{"compound": "MgB2GeN4", "space_group": "I-42m", "system": "uniaxial strain ε = +1.2% along [100]", "method": "DFT-PBEsol", "lowest optical phonon at the zone centre (negative if imaginary) [cm⁻¹]": 310.9, "mean electronic relative permittivity": 5.416, "long-wavelength refractive index (mean over directions)": 2.327}
{"compound": "GaSi5", "space_group": "P-6m2", "system": "in the unit cell of GaAl5", "method": "DFT (LDA)", "density of states within about 0.2 eV of the Fermi level [states/eV per atom]": 0.441}
{"compound": "VAlB", "space_group": "Cmcm", "method": "DFT (LDA)", "density of states within about 0.2 eV of the Fermi level [states/eV per atom]": 0.619}
{"compound": "VPd2Cu", "space_group": "P4/mmm", "method": "DFT-HSE06", "elastic constant C13 [GPa]": 138.2, "elastic constant C33 [GPa]": 235.3, "elastic constant C44 [GPa]": 93.35, "Poisson's ratio (Hill average)": 0.329, "longitudinal speed of sound in a polycrystal [km/s]": 5.189, "transverse speed of sound in a polycrystal [km/s]": 2.618}
{"compound": "Ga2BP3", "space_group": "P3m1", "method": "DFT-PBEsol", "calculated band gap [eV]": 0.74}
{"compound": "Y3Zn2In", "space_group": "P4/mmm", "method": "HSE12s", "density of states within about 0.4 eV of the Fermi level [states/eV per atom]": 0.588}
{"compound": "K2HgSnSe4", "space_group": "I-42m", "method": "LC-ωPBE", "calculated smallest direct gap [eV]": 7.017}
{"compound": "Be2ZnSe3", "space_group": "Cc", "system": "biaxial ε∥ = +2.4%, (001) plane", "method": "DFT-PBEsol", "volume [Å³ per atom]": 19.2}
{"compound": "ZrAl", "space_group": "Cmcm", "system": "on the lattice of ZrSi", "method": "DFT-r2SCAN", "mean distance to the nearest neighbour [Å]": 2.594, "mean distance from the Al site to its 9 nearest neighbours [Å]": 2.718}
{"compound": "LaTiTaO6", "space_group": "P-31c", "system": "+1% biaxial strain in the (0001) plane", "method": "PET-OMAD-S (machine-learned potential)", "energy relative to the unstrained cell [meV/atom]": 1.290, "mean in-plane stress, positive in tension [GPa]": 1.643}
{"compound": "CsK2Co3Se6", "space_group": "C2/m", "method": "PET-OMat-S (machine-learned potential)", "energy of formation [eV per atom]": -0.53}
{"compound": "Hg4Si3GeTe4", "space_group": "P3m1", "method": "DFT-HSE06", "density of states within about 0.4 eV of the Fermi level [states/eV per atom]": 0.275}
{"compound": "Cs2LiSbBr6", "space_group": "Fm-3m", "method": "DFT-PBEsol", "remark": "without LO-TO splitting", "top optical phonon [cm⁻¹]": 221}
{"compound": "Sc6Ni2PdZn3", "space_group": "Cmmm", "method": "DFT-PBEsol", "bulk modulus [GPa]": 99}
{"compound": "Cs2KInBr4", "space_group": "P2/m", "method": "DFT-PBEsol", "energy of formation [eV per atom]": -1.58}
{"compound": "Sr2SiO4", "space_group": "I4/mmm", "method": "rigid-ion Morse (force field)", "remark": "without LO-TO splitting", "top optical phonon [cm⁻¹]": 798}
{"compound": "B2 NiMn", "system": "uniaxial strain ε = +1.5% along [001]", "method": "BLYP", "remark": "without LO-TO splitting", "top optical phonon [cm⁻¹]": 212}
{"compound": "ZrFe5O3", "space_group": "P31m", "method": "DFT-HSE06", "calculated band gap [eV]": 0.00}
{"compound": "Ba4Ag2AsP", "space_group": "P2/m", "method": "PET-MAD-S 1.6 (machine-learned potential)", "shear modulus (Hill average) [GPa]": 12.47, "Young's modulus (Hill average) [GPa]": 31.40, "Poisson's ratio (Hill average)": 0.259, "longitudinal speed of sound in a polycrystal [km/s]": 2.863, "transverse speed of sound in a polycrystal [km/s]": 1.634, "elastic Debye temperature [K]": 159.8}
{"compound": "TiIr", "space_group": "Cmmm", "system": "biaxial ε∥ = +0.75%, (001) plane", "method": "DFT-PBEsol", "volume [Å³ per atom]": 14.7, "experiment": "unstrained TiIr (P4/mmm): volume 15.21 Å³/atom (diffraction)"}
{"compound": "BaIr", "space_group": "R-3m", "method": "DFT-HSE06", "remark": "doubtful", "lowest optical phonon at the zone centre (negative if imaginary) [cm⁻¹]": -125.0}
{"compound": "BaSeO3", "space_group": "P2_1/m", "method": "DFT-r2SCAN", "volume [Å³ per atom]": 17.5}
{"compound": "O", "space_group": "P3_221", "method": "rVV10", "remark": "doubtful: it relaxed to a cell whose proportions differ from the given one's by over 8%", "calculated band gap [eV]": 3.40}
{"compound": "CsSbSTe", "space_group": "R3m", "method": "SevenNet-l3i5 (machine-learned potential)", "volume [Å³ per atom]": 35.1}
{"compound": "SrTaNO2", "space_group": "I4cm", "method": "mBJ", "mean electron mass [electron masses]": 0.69}
{"compound": "Mo4S5Se3", "space_group": "P3m1", "method": "r2SCAN+D3(BJ)", "volume [Å³ per atom]": 18.8}
{"compound": "C2HgN2S2", "space_group": "C2/m", "system": "at 2 GPa", "method": "HSE06+D3", "volume [Å³ per atom]": 18.3, "experiment": "C2HgN2S2 (C2/m) at ambient pressure: volume 20.12 Å³/atom (diffraction)"}
{"compound": "Sc2TeSe", "space_group": "P-6m2", "system": "+4.5% uniaxial strain along [0001], other dimensions held", "method": "HSEsol", "calculated band gap [eV]": 0.00}
{"compound": "BeCd2O3", "space_group": "Imm2", "system": "biaxial ε∥ = -0.8%, (001) plane", "method": "DFT-HSE06", "lattice constant a [Å]": 3.144, "lattice constant b [Å]": 9.763, "lattice constant c [Å]": 4.806, "density [g/cm³]": 6.344, "mean distance to the nearest neighbour [Å]": 1.832, "shortest distance from O to its first shell of neighbours [Å]": 1.614}
{"compound": "Nb4Co3Ir", "space_group": "I4/mmm", "method": "RPA@r2SCAN", "energy of formation [eV per atom]": -0.13}
{"compound": "BaSi2", "space_group": "P6/mmm", "method": "RPA@r2SCAN", "remark": "doubtful: it includes the strain energy of another functional's geometry", "energy relative to the P-3m1 structure [meV/atom]": 42.05}
{"compound": "CuC4N3", "space_group": "Ima2", "method": "r2SCAN+D3(BJ)", "remark": "doubtful: it relaxed to a cell whose proportions differ from the given one's by over 8%", "mean electron mass [electron masses]": 2.00}